Q: What does r2SCAN+rVV10 give for RbAu2NbS4 (I222)?
A: The volume per atom is 26 Å³ per atom.

Task: estimate the PBE result for MgPd2Sn (Fm-3m).
Answer: volume per atom 17 Å³ per atom

Task: estimate the PBEsol result for Na7CdBC57 (P1).
Answer: volume per atom 11 Å³ per atom

Q: What does r²SCAN give for IrSbSe (Pca21)?
A: The volume per atom is 20 Å³ per atom.

Q: What does r²SCAN give for Ba2Ca2As (C2/m)?
A: The volume per atom is 46 Å³ per atom.

Task: estimate the r²SCAN result for SrScTl2 (Fm-3m).
Answer: volume per atom 28 Å³ per atom

Task: estimate the r²SCAN result for CrNb4Te4 (I4/m).
Answer: volume per atom 23 Å³ per atom

Task: estimate the r2SCAN+rVV10 result for Na5SbS4Cl2 (Amm2).
Answer: volume per atom 25 Å³ per atom

Task: estimate the r²SCAN result for LiTiPtIn (F-43m).
Answer: volume per atom 16 Å³ per atom

Task: estimate the r²SCAN result for Ta2CN (R-3m).
Answer: volume per atom 11 Å³ per atom

Task: estimate the PBEsol result for CaCN2 (P63/mmc).
Answer: volume per atom 14 Å³ per atom
As measured, CaCN2 (R-3m) has a volume of 14.54 Å³/atom (diffraction).

Q: What does r²SCAN give for Li6Zr4S11 (P-1)?
A: The volume per atom is 19 Å³ per atom.

Q: What does r2SCAN+rVV10 give for Na2LiAlF6 (Fm-3m)?
A: The volume per atom is 10 Å³ per atom.
Experiment gives Na2LiAlF6 (P21/c) a volume of 10.65 Å³/atom (diffraction).

Task: estimate the r²SCAN result for LaAcO2Te (Cmmm).
Answer: volume per atom 24 Å³ per atom

Q: What does r²SCAN give for Pb2(BF4)F3 (P31m)?
A: The volume per atom is 15 Å³ per atom.

Task: estimate the r2SCAN+rVV10 result for ZnAlAsTe (R3m).
Answer: volume per atom 25 Å³ per atom

Task: estimate the r2SCAN+rVV10 result for Lu4Nb3VO16 (C2).
Answer: volume per atom 12 Å³ per atom

Task: estimate the r2SCAN+rVV10 result for Nb2NSe2 (R-3m).
Answer: volume per atom 17 Å³ per atom

Task: estimate the r²SCAN result for Sn3O4 (Pccn).
Answer: volume per atom 18 Å³ per atom

Q: What does r²SCAN give for Mg2CuZn3 (P63/mmc)?
A: The volume per atom is 15 Å³ per atom.

Q: What does r²SCAN give for La6BiO6(SeO3)2(OH)Se2 (P1)?
A: The volume per atom is 18 Å³ per atom.

Task: estimate the r2SCAN+rVV10 result for H3BO3 (P-1).
Answer: volume per atom 9 Å³ per atom
When H3BO3 (P32) is measured, the volume is 9.79 Å³/atom (297 K, diffraction).

Q: What does r²SCAN give for Sr3Au2O6 (Amm2)?
A: The volume per atom is 17 Å³ per atom.

Q: What does r2SCAN+rVV10 give for Ga2Te5 (I4/m)?
A: The volume per atom is 32 Å³ per atom.